SrBiS2F (P4/nmm): theory against experiment

### Lattice constant c
| source | value | notes |
|---|---|---|
| experiment | 13.754 Å | tetragonal layered, single crystal, 293 K, single-crystal XRD |
| experiment | 13.798 Å | tetragonal LaOBiS2-type, powder XRD |
| r2SCAN+D3(BJ) | 13.91 Å | calculated |
| PBE+D3(BJ) | 13.93 Å | calculated |

### Lattice constant a
| source | value | notes |
|---|---|---|
| experiment | 4.079 Å | 300 K, diffraction |
| experiment | 4.084 Å | tetragonal LaOBiS2-type, powder XRD |
| experiment | 4.08 Å | tetragonal layered, single crystal, 293 K, single-crystal XRD |
| PBE+D3(BJ) | 4.022 Å | calculated |
| r2SCAN+D3(BJ) | 4.028 Å | calculated |

### Band gap
| source | value | notes |
|---|---|---|
| experiment | 1.07 eV | optical gap, at an unstated temperature, by optical absorption, on a powder |
| r²SCAN | 1.07 eV | calculated |
| r2SCAN+D3(BJ) | 1.02 eV | calculated |
| vdW-DF | 0.84 eV | calculated |
| r2SCAN+rVV10 | 1.00 eV | calculated |
| LDA | 0.65 eV | calculated |
| HSE06@PBE | 1.13 eV | calculated |
| HSE06 | 1.22 eV | calculated |
| PBE+D3(BJ) | 0.86 eV | calculated |
| HSE06+D3 | 1.16 eV | calculated |
| PBEsol+D3(BJ) | 0.78 eV | calculated |
| rev-vdW-DF2 | 0.78 eV | calculated |
| GW (G0W0@r2SCAN) | 1.41 eV | calculated |
| LDA (VWN) | 0.77 eV | calculated |

### Volume
| source | value | notes |
|---|---|---|
| experiment | 22.98 Å³/atom | 300 K, diffraction |
| r2SCAN+D3(BJ) | 22.58 Å³/atom | calculated |
| MACE-MPA-0+D3(BJ) (machine-learned potential) | 22.76 Å³/atom | calculated |
| PBE+D3 | 22.88 Å³/atom | calculated |
| optB88-vdW | 23.36 Å³/atom | calculated |
| PBE+D3(BJ) | 22.53 Å³/atom | calculated |
| HSE06+D3 | 21.86 Å³/atom | calculated |
| PET-MAD-S 1.6+D3(BJ) (machine-learned potential) | 22.59 Å³/atom | calculated |
| SevenNet-l3i5+D3(BJ) (machine-learned potential) | 22.51 Å³/atom | calculated |
| r2SCAN+rVV10 | 22.58 Å³/atom | calculated |
| rev-vdW-DF2 | 22.85 Å³/atom | calculated |
| PBEsol+D3(BJ) | 21.88 Å³/atom | calculated |